YGG (yttrium gallium garnet), at the r2SCAN geometry / HSE / computed energy band gap: 5.35 eV; vs experimental value: band gap 6.6 eV (garnet, 298 K)
neodymium orthoferrite (NdFeO3) (Pnma, No. 62) / PBE+D3 / formation energy per atom: -2.41 eV/atom; vs experimental value: formation enthalpy -1358 kJ/mol, or -2.814 eV/atom (298.15 K, solid-state electrochemical cells and DSC)
GdPd3 (Pm-3m, No. 221) / r2SCAN0 / magnetic moment per atom: 1.77 μB/atom; vs experimental value: saturation moment per atom 1.75 μB (cubic AuCu3 type, 1.8 K, isothermal magnetisation)
rock-salt CaTe (Fm-3m) / revTPSS / isotropic shear modulus: 24.9 GPa / isotropic Young's modulus: 61.2 GPa / orientation-averaged Poisson's ratio: 0.229 / elastic constant C11: 87.7 GPa / elastic constant C12: 12.6 GPa / elastic constant C13: 12.6 GPa
orthorhombic cesium lead bromide (Pnma, No. 62) / PBE+D3 / static εr: 18.5; vs experimental value: static permittivity 20.5 (MHz dielectric measurement)
Y5Pb3 (P6_3/mcm, No. 193) / PBE0 / volume per atom: 29.2 Å^3/atom
B2 IrAl (Pm-3m) / PET-OMat (a learned potential that was trained on PBE), at its own relaxed structure and not DFT's / volume per atom: 13.7 Å^3/atom
α-beryllium hydride (Ibam, No. 72) / r²SCAN / a-axis lattice constant: 4.113 angstrom / lattice parameter b: 8.976 angstrom / lattice parameter c: 7.652 angstrom; vs experimental value: a = 4.16, b = 9.082, c = 7.707 Å (diffraction, on the paper's own axes)
CaF2 (Fm-3m) / HSE / a-axis lattice constant: 5.464 angstrom; vs experimental value: a = 5.463 Å
CsCu2I3 (Cmcm, No. 63) / rVV10 / a-axis lattice constant: 9.992 angstrom / lattice parameter b: 13.138 angstrom / lattice parameter c: 6.387 angstrom; vs experimental value: a = 10.548, b = 13.172, c = 6.097 Å (diffraction, on the paper's own axes)
RbPSe6 (Pca21) / r²SCAN / cohesion energy: 2.84 eV/atom
gamma-cesium lead iodide / r²SCAN / formation energy per atom: -1.19 eV/atom; vs experimental value: formation enthalpy -538.9 kJ/mol (solution calorimetry in DMSO)
GdIr2 (Fd-3m, No. 227) / r²SCAN / formation energy per atom: -0.83 eV/atom; vs experimental value: formation enthalpy -210 kJ/mol (powder, direct synthesis calorimetry)
beta-HfB2O5 / HSEsol / isotropic shear modulus: 154 GPa / isotropic Young's modulus: 383 GPa / orientation-averaged Poisson's ratio: 0.245 / elastic constant C11: 435 GPa / elastic constant C12: 155 GPa / elastic constant C13: 117 GPa
delafossite CuInO2 (R-3m) / revTPSS / volume per atom: 13.8 Å^3/atom; vs experimental value: volume 13.60 Å³/atom (diffraction)
Tl2TeI6 (P2_1/c, No. 14) / SCAN / formation energy per atom: -0.41 eV/atom